DFT results

formula  space group  case  expt.  functional  remark  result
tetragonal BaZnSb2  P4/nmm  (001) in-plane biaxial strain of +2.4%, no out-of-plane cell relaxation  -  PBEsol  doubtful  DOS within ~0.2 eV of E_F 0.158 states/eV per atom
cubic Pb7SnSe8  Fm-3m  -  -  MACE-MPA-0 (machine-learned potential)  -  aggregate compressional wave velocity V_P 3.087 km s⁻¹; polycrystalline transverse sound velocity 1.683 km s⁻¹; Θ_D (elastic) 180.0 K
trigonal Li9Mg2CdO3  P-3m1  -  -  PBEsol  -  cell volume per atom 13.3 Å^3/atom
pre-perovskite PbTiO3  I4/m  at 5 GPa  PbTiO3 (I4/m) at ambient pressure: volume = 14.65 Å³/atom (293 K, diffraction)  PET-OMAD-S (machine-learned potential)  -  cell volume per atom 13.5 Å^3/atom
SmCsSe2  R-3m  -  -  HISS  -  magnetic moment per atom 1.25 Bohr magnetons per atom
triclinic Pt2NiPdSe8  P-1  -  -  r2SCAN  -  DOS within ~0.4 eV of E_F 0.337 states/eV per atom
tetragonal Pd5SnP  P4/mmm  -  -  WC  -  DOS within ~0.2 eV of E_F 0.448 states/eV per atom
monoclinic Na2AlNiO4  P2/m  at a pressure of 6 GPa  -  HSE06  not the ground state  calculated energy gap 1.44 eV
orthorhombic NbAu3  Pmmn  -  -  vdW-DF2  -  DOS within ~0.2 eV of E_F 0.514 states/eV per atom
monoclinic TiPtRu2Si4  Pm  -  -  MACE-MPA-0 (machine-learned potential)  -  cell volume per atom 14.5 Å^3/atom
tetragonal MgCoNi2B  P4/mmm  -  -  PBEsol  -  elastic modulus C44 72.55 GPa; VRH Poisson's ratio 0.284; aggregate compressional wave velocity V_P 6.755 km s⁻¹; polycrystalline transverse sound velocity 3.709 km s⁻¹; Θ_D (elastic) 553.9 K
Au6Pt5  Immm  -  -  r2SCAN  -  volumetric mass density 18.84 g/cm³; average nearest-neighbor distance ⟨d_NN⟩ 2.759 Å; a-axis lattice constant 4.053 Å; lattice constant b 7.918 Å; Pt-site bond distance averaged over the first neighbor shell 2.828 Å
cubic CoNiAl2  Fm-3m  -  -  AM05  without LO-TO splitting  highest-frequency Γ mode without LO–TO splitting 367 cm⁻¹
orthorhombic SbNO2H6  Cmmm  -  -  LDA  doubtful: it includes the strain energy of another functional's geometry  formation energy 0.34 eV per atom
rhombohedral HgBeS2  R3m  -  -  PBEsol  -  incompressibility 70 GPa
monoclinic TaWV2C4  C2/m  -  -  HSE03  -  DOS within ~0.2 eV of E_F 0.325 states/eV per atom
orthorhombic Ag2Ge4O9  Pca21  -  -  PBEsol  -  calculated direct gap E_g,dir 0.802 eV
tetragonal WPd8  I4/mmm  cell parameters taken from WRu8  -  HSE06  -  DOS within ~0.2 eV of E_F 0.399 states/eV per atom
triclinic C4H5Br3O3  P-1  at a pressure of 6 GPa  -  HSE06+D3  -  calculated direct gap E_g,dir 4.590 eV
Tl2LiTiCl6  P-3m1  on the lattice of K2LiTiCl6  -  HSE06  -  average nearest-neighbor distance ⟨d_NN⟩ 2.618 Å; average distance from the Tl site to its 9 nearest neighbors 3.475 Å
tetragonal gallium bismuthide  I4/m  at a pressure of 3 GPa  -  r2SCAN  -  change in cell volume -5.431 %
Zn4SSeTe2  C2/m  -  -  AM05  -  cell volume per atom 19.6 Å^3/atom
monoclinic ZrTiAs2Se2  C2/m  -  -  MS-B86bl  doubtful: it includes the strain energy of another functional's geometry  formation energy -1.00 eV per atom
orthorhombic Y5ScIr3Pd3  Imm2  -  -  PBEsol  -  formation energy -0.86 eV per atom
tetragonal Y12AlSn3  P4/mmm  -  -  PBEsol  -  formation energy -0.41 eV per atom
monoclinic C22H18B2  P21/c  at a pressure of 8 GPa  -  r2SCAN+D3(BJ)  -  calculated energy gap 1.72 eV
rhombohedral Ba2SrIn3Si3H3  R3  -  -  HSE12  -  strong-absorption edge at α = 10 × 10⁴ cm⁻¹ 1.891 eV; power reflection coefficient at 589 nm 41.12 %; refractive index n (λ = 589 nm) 4.358; extinction coefficient at 589 nm 0.946; refractive index n (λ = 193 nm) 0.972; extinction coefficient at 193 nm 2.099
Sn4SO7  R3  -  -  revTPSS  -  calculated direct gap E_g,dir 0.540 eV
Ba2Pd6GaAs  R-3m  -1.5% uniaxial strain along [0001], other dimensions held  -  PBEsol  -  E_strained − E_unstrained 1.798 meV/atom; uniaxial normal stress (compression negative) -1.828 GPa
fcc molybdenum  -  -  Mo (Im-3m): volume = 15.57 Å³/atom (diffraction)  MACE-MPA-0 (machine-learned potential)  -  cell volume per atom 16.3 Å^3/atom
rhombohedral Nb2IrGa3  R-3m  -  -  PBEsol  -  formation energy -0.43 eV per atom
CoB  Pnma  -0.75% biaxial strain in the (100) plane  -  PBEsol  -  power reflection coefficient at 589 nm 62.20 %; refractive index n (λ = 589 nm) 2.962; extinction coefficient at 589 nm 3.956; refractive index n (λ = 193 nm) 2.135; extinction coefficient at 193 nm 1.943